First-principles data

rhombohedral HgZn3STe3 (No. 160) by HSE06 → computed band-gap energy 0.5 eV
tetragonal LaCu2Ge2 (No. 139) by HISS → computed band-gap energy 0.0 eV
SrPtGe2 (R-3m) by PBEsol → density of states within about 0.2 eV of the Fermi energy 0.305 states/eV per atom, Fermi velocity averaged over the Fermi surface 7.106 10⁵ m/s, isotropic shear modulus μ (Hill approximation) 25.84 GPa, VRH-averaged elastic modulus E 69.57 GPa, c11 152.3 GPa, c12 84.67 GPa
BiSCl (P3m1) by LDA → V/N 26 Å^3/atom; vs experiment: BiSCl (Pnma): volume 25.79 Å³/atom (diffraction)